optB88-vdW predicts that Pb3O4 in P4_2/mbc, no. 135 has an E_f of -1.18 eV/atom. When it is measured, the formation enthalpy is -176 kcal/mol (298 K). DFT-PBE predicts that orthorhombic SrHfO3 in Pnma, no. 62 has a mean atomic volume of 14.0 Å³ per atom. r²SCAN+rVV10 gives Na2SO3 in P-3 a mean atomic volume of 12.7 Å³ per atom. In the lab, Na2SO3 (P-3) shows a volume of 13.10 Å³/atom (diffraction). an optimally tuned hybrid gives CsErZnTe3 in Cmcm, no. 63 (lattice parameters and atomic positions from r2SCAN+rVV10) (remark: 4f levels left out) a theoretical electronic band gap of 2.64 eV. Measurements on it find a band gap of 2.12 eV (orthorhombic, approximate).